Benchmark for cubic Cs2SnBr6

### Lattice constant a
| source | value | notes |
|---|---|---|
| DFT-HSE06 | 11.15 Å | calculated |
| r²SCAN+rVV10 | 10.78 Å | calculated |
| PBE0 | 11.14 Å | calculated |
| DFT-PBE | 11.25 Å | calculated |
| PBE+D3 | 10.9 Å | calculated |
| LAK | 10.93 Å | calculated |
| rev-vdW-DF2 | 10.82 Å | calculated |
| optB88-vdW | 10.84 Å | calculated |
| DFT-PBEsol | 10.81 Å | calculated |
| DFT (LDA) | 10.49 Å | calculated |
| optB86b-vdW | 10.8 Å | calculated |
| DFT-r2SCAN | 10.98 Å | calculated |
| vdW-DF2 | 11.17 Å | calculated |
| r²SCAN0 | 10.96 Å | calculated |
| measured | 10.79 Å | J1_1 (K2PtCl6 type), diffraction |
| measured | 10.8 Å | - |
| measured | 10.77 Å | powder, diffraction |
| measured | 10.826 Å | cubic vacancy-ordered perovskite, powder XRD |

### Bulk modulus
| source | value | notes |
|---|---|---|
| MACE-MPA-0 (machine-learned potential) | 9.31 GPa | calculated |
| DFT (LDA) | 21.03 GPa | calculated |
| DFT-PBEsol | 11.06 GPa | calculated |
| DFT-PBE | 8.33 GPa | calculated |
| DFT-r2SCAN | 11 GPa | calculated |
| revPBE | 4.73 GPa | calculated |
| r²SCAN+SOC | 11.24 GPa | calculated |
| r²SCAN+rVV10 | 15 GPa | calculated |
| PET-OMat-S+D3(BJ) (machine-learned potential) | 11.44 GPa | calculated |
| PET-OMat-S (machine-learned potential) | 8.01 GPa | calculated |
| measured | 11 GPa | powder, synchrotron X-ray diffraction to 20 GPa |

### Highest zone-center phonon (calculated without LO-TO splitting)
| source | value | notes |
|---|---|---|
| PET-OMat-S (machine-learned potential) | 195.6 cm⁻¹ | calculated |
| r²SCAN+rVV10 | 211 cm⁻¹ | calculated |
| DFT (LDA) | 203.5 cm⁻¹ | calculated |
| DFT-r2SCAN | 207.3 cm⁻¹ | calculated |
| PBE+D3(BJ) | 200.2 cm⁻¹ | calculated |
| PBEsol+D3(BJ)-ATM | 211.5 cm⁻¹ | calculated |
| N12 | 201.5 cm⁻¹ | calculated |
| DFT-PBEsol | 205.9 cm⁻¹ | calculated |
| measured | 222 cm⁻¹ | 298 K, nu3 (t1u) mode |